We ran r²SCAN and r²SCAN+rVV10 on Ca1 Se2 Te2 Y2 (space group P2/m, no. 10) and found that its ε$_{inf}$ is 6.60, its ionic dielectric constant is 7.21, its refraction index is 2.57, its Δn is 0.214, its reflectivity below the band gap is 0.193 and its electronic contribution to the polarizability is 34.0 Å³ per formula unit.
When O8 Sr4 Ta1 V1 (space group Cmmm, no. 65) is calculated with HSE06, the ε$_{inf}$ is 4.00, the refraction index is 2.00, the Δn is 0.024, the reflectivity below the band gap is 0.111 and the electronic contribution to the polarizability is 23.5 Å³ per formula unit.
When Ba1 Ge6 (space group Cmcm, no. 63) is calculated with r2SCAN, the superconducting transition temperature for μ* = 0.10 is 3.7 K and the superconducting transition temperature for μ* = 0.16 is 1.8 K.
We ran r²SCAN+U on 2H-cuprous ferrite (T = 300 K) and found that its ω at 50% κ$_{ph}$ accumulation is 67 cm-1 and its ω at 90% κ$_{ph}$ accumulation is 189 cm-1.
We ran r2SCAN on O3 Se1 Y3 (space group R-3, no. 148) and found that its highest LO frequency of the IR-active modes is 554 cm-1.
We ran r²SCAN+rVV10 on K3Ba2US6 (space group C2/m) (at 600 K) and found that its median phonon mean free path for heat conduction is 12 nm, its median v$_g$ of heat-carrying phonons is 2.0 km/s and its median lifetime of the phonons responsible for heat conduction is 5.3 ps.
When In2 Se2 Te2 Zn1 (space group P1, no. 1) (T = 600 K) is calculated with r²SCAN+rVV10, the frequency at which the normalised accumulated lattice thermal conductivity for 100 nm crystallites reaches 50% is 35 cm-1 and the frequency at which the normalised accumulated lattice thermal conductivity for 100 nm crystallites reaches 90% is 63 cm-1.
We ran r²SCAN+rVV10 on Al1 Cu1 P2 S6 (space group R3, no. 146) (T = 600 K) and found that its third-order force as a percentage of the second-order force for classical thermal displacements is 23, its 100 × τ$_{4ph}$⁻¹/τ$_{total}$⁻¹ for heat-carrying modes is 17 and its coherences' conductivity κ$_C$ as a percentage of total lattice thermal conductivity is 9.
We ran r2SCAN on Cs4 O10 Pa3 (space group I4/mmm, no. 139) and found that its root-mean-square displacement of Cs along one axis at 298 K is 0.104 Å, its root-mean-square displacement of Pa along one axis at 298 K is 0.062 Å and its root-mean-square displacement of O along one axis at 298 K is 0.103 Å.
We ran HSE06 on M-type lutetium tantalate and found that its ε$_{inf}$ is 4.16, its refraction index is 2.04, its Δn is 0.112, its reflectivity below the band gap is 0.117 and its electronic contribution to the polarizability is 8.70 Å³ per formula unit. As measured, LuTaO4 (M'-type fergusonite, P2/a, P2/c) has an electronic permittivity of 4.18 (ceramic, 300 K, infrared reflectivity fit).
When Ba2 Bi1 Lu1 O6 (space group R-3, no. 148) is calculated with r2SCAN, the V/N is 16 Å³/atom.
When conduction electrons in As1 Bi3 S3 (space group P2$_1$/m, no. 11) is calculated with HSE06 + spin-orbit coupling, the peak relaxation-time-normalized power factor at 300 K with S at least 100 μV K⁻¹ in absolute value is 2.7 ×10¹⁰ W/(m K² s) and the peak relaxation-time-normalized power factor at 600 K with S at least 100 μV K⁻¹ in absolute value is 15 ×10¹⁰ W/(m K² s).